First-principles data

crystal & symmetry & system & theory & remark & highest zone-center phonon frequency [cm-1] & lab value \\
\hline
Y-Ir-Cu compound Y$_2$Ir$_2$Cu & Immm, #71 & uniaxially strained by -1.5% along [010] & r²SCAN & without LO-TO splitting & 209 & - \\
Ga$_2$NAs & P3m1, #156 & under biaxial strain of +1.5% in the (11$\bar{2}$0) plane & SevenNet-0 (machine-learned potential) & without LO-TO splitting & 449 & - \\
Rb3AsO4 & P63 & - & SevenNet-0 (machine-learned potential) & without LO-TO splitting & 764 & - \\
CaTlSbBr$_2$Cl$_4$ & C2, #5 & uniaxially strained by +1.5% along [001] & r²SCAN & without LO-TO splitting & 240 & - \\
MgZn$_4$S$_3$Se$_2$ & R3m, #160 & uniaxially strained by +3.6% along [1$\bar{1}$00] & GGA-PBEsol & without LO-TO splitting & 374 & - \\
beta-Si3N4 & P63/m & -0.75% uniaxial strain along [11-20] & r²SCAN & without LO-TO splitting & 1073 & unstrained Si3N4 (beta, P63/m): highest zone-centre phonon 1045 cm⁻¹ (ceramic, 300 K, micro-Raman) \\
P$_2$S$_3$ & Pnma, #62 & - & rVV10 & without LO-TO splitting & 489 & - \\
Mg$_2$AgGaTe$_4$ (magnesium silver gallium telluride) & I$\bar{4}$2m, #121 & - & PET-OMAD-S (machine-learned potential) & without LO-TO splitting & 257 & - \\
Ga$_2$SiS & I$\bar{4}$2d, #122 & uniaxially strained by -1% along [100] & GGA-PBEsol & without LO-TO splitting & 404 & - \\
In-Cu-Sn compound InCu$_2$Sn$_4$ & R$\bar{3}$m, #166 & - & PET-OMAD-S (machine-learned potential) & without LO-TO splitting & 155 & - \\
CdBr$_3$ (cadmium bromide) & C2, #5 & - & HSE & without LO-TO splitting & 195 & - \\
Co$_2$FeSi (cobalt iron silicide) & Fm$\bar{3}$m, #225 & under biaxial strain of +1.5% in the (001) plane & HSE & without LO-TO splitting & 318 & - \\